First-principles data

Ba2SrAu3In9 (Fmm2) by DFT (PBEsol) -> computed energy gap 0.00 eV
TiAu6Sn (C2/m) by optPBE-vdW -> computed energy gap 0.00 eV
RuPdCo (P3m1) by DFT (r2SCAN) -> computed energy gap 0.00 eV
LuAuSi (P-6m2), +0.75% uniaxial strain along [0001] by hybrid DFT (HSE06) -> computed energy gap 0.00 eV
SrIr2Si2 (I4/mmm), -1.5% uniaxial strain along [100] by HSEsol -> computed energy gap 0.00 eV
SrCaLa2Ag2S6 (Pm) by hybrid DFT (HSE06) -> computed energy gap 2.20 eV
AgNaAl2Te4 (I-4), on the lattice of AgCuAl2Te4 by hybrid DFT (HSE06) -> computed energy gap 2.98 eV
ScV2B6 (P6/mmm) by DFT-LDA -> computed energy gap 0.00 eV
VNiSi (Pnma), +1.5% shear strain between [001] and [100] by DFT (r2SCAN) -> computed energy gap 0.00 eV
BaMnCO3F2 (P63/m), no spin by mTASK -> computed energy gap 0.00 eV
BiNbO4 (Cmc21), +1.5% biaxial strain in the (001) plane, other dimensions held by TASK -> computed energy gap 3.21 eV; vs expt.: unstrained BiNbO4 (phase not stated): band gap 3.5 eV
Ni2Mn (P-3m1) by PBEsol+SOC (remark: not the ground state) -> computed energy gap 0.00 eV
RhPt3 (Pm-3m) by hybrid DFT (HSE06) -> computed energy gap 0.00 eV
Li7Sn (P-1) by DFT (PBEsol) -> computed energy gap 0.00 eV
K2MoOCl5 (I4mm), -1% uniaxial strain along [100] by DFT (PBEsol) -> computed energy gap 0.46 eV
Ba3SnO5 (P-43m), on the lattice of Ba3GeO5 by OFR2 -> computed energy gap 1.39 eV
SnCdS2 (P-3m1), on the lattice of SnHgS2 by hybrid DFT (HSE06) -> computed energy gap 0.00 eV
4H-Ag, -1% uniaxial strain along [11-20] by hybrid DFT (HSE06) -> computed energy gap 0.00 eV; vs expt.: unstrained Ag (Fm-3m): band gap 0 eV (a metal, no gap)
Y2ScInSb4 (I-4m2) by GAM -> computed energy gap 0.00 eV
MgGa2Te4 (Fmm2) by hybrid DFT (HSE06) -> computed energy gap 1.36 eV
HfZrSeO5 (Pm), -1.5% uniaxial strain along [010] by SCAN -> computed energy gap 1.00 eV
ZrNi7 (P-6m2) by DFT (r2SCAN) -> computed energy gap 0.00 eV
ScPd2 (Fd-3m) by PBEsol+DMFT -> computed energy gap 0.00 eV
Ba2SnTiO6 (Fm-3m), -4.5% uniaxial strain along [110] by GW (G0W0@PBE) -> computed energy gap 4.79 eV